Computed values

crystal & symmetry & system & functional & remark & result & lab value \\
\hline
Sr2YInTe5 & Cmc21 & - & DFT-PBE & - & heat of formation -1.2 eV per atom & - \\
Hf₂CSi & Pmm2, #25 & - & DFT (LDA) & doubtful: it includes the strain energy of another functional's geometry & heat of formation -0.3 eV per atom & - \\
CsKPtF₆ & F4̄3m, #216 & - & HSEsol & - & calculated bandgap energy 5.0 eV & - \\
magnesium silicon arsenide & P3m1, #156 & - & MACE-MPA-0 (machine-learned potential) & without LO-TO splitting & highest-frequency Γ mode without LO–TO splitting 416 cm⁻¹ & - \\
AgAl₃ & I4/mmm, #139 & - & DFT-PBEsol & - & (ρλ)_ab 6.530 10⁻¹⁶ Ω m²; ρλ product along [001] 7.204 10⁻¹⁶ Ω m² & - \\
Ni₄Mn₃Al & Im3̄m, #229 & - & MACE-MPA-0 (machine-learned potential) & - & incompressibility 159 GPa & - \\
WRe3B8 & Imm2 & +2.4% biaxial strain in the (001) plane, other dimensions held & DFT-PBEsol & - & avg. NN distance rNN 1.974 Å; shortest Re–neighbor distance in the first coordination shell 2.263 Å; d_max from Re to its first coordination shell 2.321 Å & - \\
copper(II) chloride & Fm3̄m, #225 & - & r2SCAN+D3(BJ) & - & mean density of states in a window of roughly ±0.2 eV centred on EF 1.541 states/eV per atom; average band velocity magnitude at EF 1.735 10⁵ m/s & - \\
V₂WMoTe₈ & P3m1, #156 & - & rev-vdW-DF2 & - & mean density of states in a window of roughly ±0.4 eV centred on EF 0.357 states/eV per atom; spin polarisation of the electronic states near the Fermi level -17.90 %; largest single-site spin moment (m_max) 0.861 μB & - \\
TiTaW₂ & P3̄m1, #164 & +1% uniaxial strain along [11-20] & DFT-PBEsol & - & average transverse strain -0.345 % & - \\
TiSeTe & P3̄m1, #164 & on the lattice of MoSeTe & RPBE & - & mean density of states in a window of roughly ±0.2 eV centred on EF 0.831 states/eV per atom & - \\
magnesium chloride & I4̄2d, #122 & - & MACE-MPA-0 (machine-learned potential) & - & second-order elastic constant C44 4.44 GPa; νH 0.245; aggregate compressional wave velocity VP 2.591 km s⁻¹; vt (polycrystal) 1.507 km s⁻¹; Debye temperature from elastic constants 154.3 K & - \\
tantalum dioxide & Pa3̄, #205 & - & SevenNet-l3i5 (machine-learned potential) & - & average volume per atom 11 Å3/atom & TaO2 (I41/a): volume 11.31 Å³/atom (diffraction) \\
SiGe & P3̄m1, #164 & - & DFT (r2SCAN) & doubtful: it includes the strain energy of another functional's geometry & heat of formation 0.0 eV per atom & - \\
Th₂N₂S & I4/mmm, #139 & - & DFT (r2SCAN) & - & minimum optical phonon frequency ω_min at the Γ point (imaginary modes negative) 40.75 cm⁻¹; ⟨ε∞⟩ 7.362; polarization-averaged long-wavelength refractive index 2.713 & - \\
TaNbCN & Pmm2, #25 & - & SevenNet-0 (machine-learned potential) & - & VRH shear modulus G 124.8 GPa; E_Hill 326.4 GPa; νH 0.307; aggregate compressional wave velocity VP 6.424 km s⁻¹; vt (polycrystal) 3.387 km s⁻¹; Debye temperature from elastic constants 500.3 K & - \\
Li₁₆Ta₂N₈O & R3̄, #148 & - & HSE06@PBE & - & calculated minimum direct band gap 4.589 eV & - \\
yttrium niobate & Cmmm, #65 & on the lattice of TiNbO4 & DFT-PBE & - & avg. NN distance rNN 1.939 Å; mean bond length between the Y site and its 6 nearest neighbours 2.109 Å & - \\
AgHg₂GaO₄ & P2/m, #10 & - & MACE-MPA-0 (machine-learned potential) & - & heat of formation -0.8 eV per atom & - \\
perovskite-type YRh3B & Pm-3m & - & DFT-PBEsol & - & lattice parameter a 4.149 Å; crystallographic density Dx 9.494 g/cm3; avg. NN distance rNN 2.247 Å & a = 4.165 Å (300 K, powder X-ray diffraction) \\
TiSnO₄ & I4̄m2, #119 & - & DFT-PBE & - & average volume per atom 13 Å3/atom & - \\
Ti3MoSi3Ge & Pm & -3% uniaxial strain along [100], other dimensions held & r2SCAN+rVV10 & - & mean density of states in a window of roughly ±0.2 eV centred on EF 0.509 states/eV per atom & - \\
ZnGe2SiO5 & P3m1 & - & rev-vdW-DF2 & - & average volume per atom 13 Å3/atom & - \\
Sr₂OSe & R3̄m, #166 & on the lattice of Sr2OTe & PBE+D3(BJ) & - & mh* (harmonic average over directions) 0.527 m₀ & - \\